crystal, symmetry, theory, remark, result
(102̄)-oriented Ta₃LaN₆ surface, #11, DFT-r2SCAN, -, surface energy 1.2 J/m²
BiSrNa₃O₅, #12, DFT-HSE06, -, calculated least direct gap 3.10 eV; calculated band gap with spin-orbit coupling 3.01 eV
RhGeTe, Pbca, DFT-HSE06, -, calculated least direct gap 0.81 eV; calculated band gap with spin-orbit coupling 0.65 eV
ordered Sr₀.₇₅Ca₀.₂₅Se, #65, G₀W₀@r2SCAN, -, "calculated excess of the least direct gap over the band gap by G0W0, before the exciton 0.03 eV"
Al₄GaRu₄Ge, #99, DFT-r2SCAN, -, density 7.97 g/cm³; energy above competing phases 19 meV/atom; cohesive energy 5.25 eV/atom; states at Fermi level 0.13 per eV per atom
CsGdOs4Si4, P4/mmm, DFT-r2SCAN, the magnetic order is undecided, net magnetic moment 0.0 μB per atom
TaMg₂La₂Sr₂SbO₁₂, #146, "a hybrid's calculation of manganese's light (HSE06 ΔSCF on r2SCAN+U's structure, scaled to measurement)", -, energy of Mn²⁺'s emission 1.66 eV
InMg₂NaTe₄, #31, DFT-HSE06, -, calculated least direct gap 2.69 eV; calculated band gap with spin-orbit coupling 2.41 eV
SrCaBeSO₄F₄, #119, r2SCAN+rVV10, -, density 3.32 g/cm³; energy above competing phases 34 meV/atom; cohesive energy 5.35 eV/atom
NiPtO3, P21/c, r2SCAN+U, -, density 9.67 g/cm³; energy above competing phases 22 meV/atom
TaAlN₂, #194, DFT-r2SCAN, -, bulk modulus 321 GPa
Be₇C₂N₂, #227, DFT-r2SCAN, -, net magnetic moment 0.0 μB per atom
Sn₄PtIr₃, #53, DFT-r2SCAN, -, volume 20 Å³ per atom
Ce(CO₃)(OH)₂, #4, r2SCAN+rVV10, -, density 4.61 g/cm³; energy above competing phases 42 meV/atom; cohesive energy 5.48 eV/atom
La₃BaSb₃, #161, DFT-r2SCAN, -, bulk modulus 43 GPa
(100)-oriented TiSi₂P₂SeS surface, #62, DFT-r2SCAN, -, surface energy 0.0 J/m²